LaCuSb2O7Cl (P4/mmm)
functional: HSE12s
highest spin moment of any atom: 0.848 Bohr magnetons

Co1 Ga1 Lu1 O4 (No. 8), under 12 GPa
functional: PBEsol
highest spin moment of any atom: 2.240 Bohr magnetons

Ba1 Cr1 O8 S2 (No. 148)
functional: HSE06
highest spin moment of any atom: 3.706 Bohr magnetons

cubic KMnCl₃, -1% equibiaxial strain in (111)
functional: PBEsol
highest spin moment of any atom: 4.147 Bohr magnetons
strain energy per atom: 1.405 meV atom⁻¹
average in-plane stress (tensile positive): -0.649 GPa
observed: unstrained KMnCl3 (α, Pnma): ordered moment 4.6 μB (for Mn)

Mn3Hg3S4Te2 (P3m1)
functional: HSE06
highest spin moment of any atom: 4.544 Bohr magnetons

Au1 Fe1 Pd4 (No. 47), AFM ↑↑↓↓
functional: PBEsol
highest spin moment of any atom: 3.155 Bohr magnetons
energy relative to the FM-initialized state: 74.42 meV per Fe atom
mean density of states in a window of roughly ±0.4 eV centred on EF: 0.985 states/eV per atom

Er1 K1 O2 (No. 166), under uniaxial strain of +1.6% in the [0001] direction
functional: vdW-DF2
remark: doubtful: the cells may be in different spin or electronic states, so their differences needn't come from the stated change
highest spin moment of any atom: 2.876 Bohr magnetons

Br1 Er1 Se1 (No. 59)
functional: PBEsol+D3
remark: not the ground state
highest spin moment of any atom: 2.874 Bohr magnetons

Fe2 O6 Pb1 Zr1 (No. 155)
functional: HSE06
highest spin moment of any atom: 4.003 Bohr magnetons

Zn3InFeO6 (R3m)
functional: r2SCAN
highest spin moment of any atom: 4.118 Bohr magnetons

Mo1 O4 Tl1 (No. 65)
functional: HSE06
highest spin moment of any atom: 0.908 Bohr magnetons

Cr1 Mo2 N1 Pd1 (No. 123)
functional: HSE12s
remark: doubtful
highest spin moment of any atom: 3.161 Bohr magnetons

Cl5 Cs3 Mn1 (No. 140)
functional: PBEsol+SOC
highest spin moment of any atom: 4.316 Bohr magnetons
magnitude of the largest atomic orbital magnetic moment: 0.003 Bohr magnetons

B2 Ni1 O6 Si1 (No. 148)
functional: GAM
highest spin moment of any atom: 1.596 Bohr magnetons

B1 Bi1 Mn1 O1 (No. 26)
functional: HSE06
highest spin moment of any atom: 4.169 Bohr magnetons

Cl6 Mg2 Mn1 (No. 12), antiferromagnetic order between adjacent (001) planes
functional: rMS-RPBEl
highest spin moment of any atom: 4.525 Bohr magnetons

Br6 Os1 Tl1 (No. 166)
functional: SCAN+rVV10
highest spin moment of any atom: 1.935 Bohr magnetons

NiWO4 (P2/c), +4.5% uniaxial strain along [010]
functional: B1WC
highest spin moment of any atom: 1.693 Bohr magnetons
observed: NiWO4 (P2/c): ordered moment 2.25 μB (for Ni, by neutron diffraction, on a single crystal)

Ba2CoZnO2S2 (P3m1), +1.2% biaxial strain in the (0001) plane
functional: LAK
highest spin moment of any atom: 2.554 Bohr magnetons

Li1 O6 Ru1 Y2 (No. 12)
functional: HLE17
highest spin moment of any atom: 2.108 Bohr magnetons

H4MnO2F2 (C2/m), on the lattice of H4CuO2F2
functional: r²SCAN+rVV10
highest spin moment of any atom: 4.578 Bohr magnetons
optical transition energy (median): 14.44 eV

Cs2NpCl6 (Fm-3m)
functional: PBEsol+SOC
highest spin moment of any atom: 2.743 Bohr magnetons
magnitude of the largest atomic orbital magnetic moment: 3.868 Bohr magnetons

InCrFCl2 (P4/mmm), spins parallel
functional: HSE06
highest spin moment of any atom: 3.097 Bohr magnetons

Cr1 H6 Na3 (No. 12), -1% equibiaxial strain in (001)
functional: HSE06
highest spin moment of any atom: 2.985 Bohr magnetons
optical transition energy (median): 7.820 eV
strain energy per atom: 0.541 meV atom⁻¹
average in-plane stress (tensile positive): -0.664 GPa

MgMnF6 (P312)
functional: PBEsol
highest spin moment of any atom: 2.679 Bohr magnetons
spin-orbit-induced magnetic anisotropy energy (positive for an easy axis): -0.009 meV atom⁻¹
magnetocrystalline anisotropy constant K (K > 0 for an easy axis): -0.130 MJ/m³
atomic orbital magnetic moment (most magnetic element): -0.024 Bohr magnetons

C3 Cr4 O1 (No. 65)
functional: HSEsol
highest spin moment of any atom: 2.658 Bohr magnetons

Na1 O3 Ru1 (No. 167)
functional: AM05
remark: not the ground state; doubtful
highest spin moment of any atom: 0.319 Bohr magnetons

Cl3 Ti1, sheet
functional: r2SCAN
highest spin moment of any atom: 0.884 Bohr magnetons

HgCr2O4 (I41/amd)
functional: LDA
highest spin moment of any atom: 2.955 Bohr magnetons
observed: HgCr2O4 (Fd-3m): ordered moment 1.74 μB (for Cr, assuming a single magnetic phase, at a low temperature, by neutron diffraction, on a polycrystal)

N2 Te1 U2 (No. 139), strained +3.6% in shear between [100] and [001]
functional: HSE06
highest spin moment of any atom: 1.534 Bohr magnetons

Ba3 Ir1 O6 (No. 12), +2.4% equibiaxial strain in (010)
functional: vdW-DF-cx
highest spin moment of any atom: 1.442 Bohr magnetons

orthorhombic perovskite ScVO₃, +1% strain along the [010] axis, no transverse cell relaxation
functional: PBEsol
highest spin moment of any atom: 1.513 Bohr magnetons
strain energy per atom: 0.818 meV atom⁻¹
tension-positive uniaxial stress: 2.574 GPa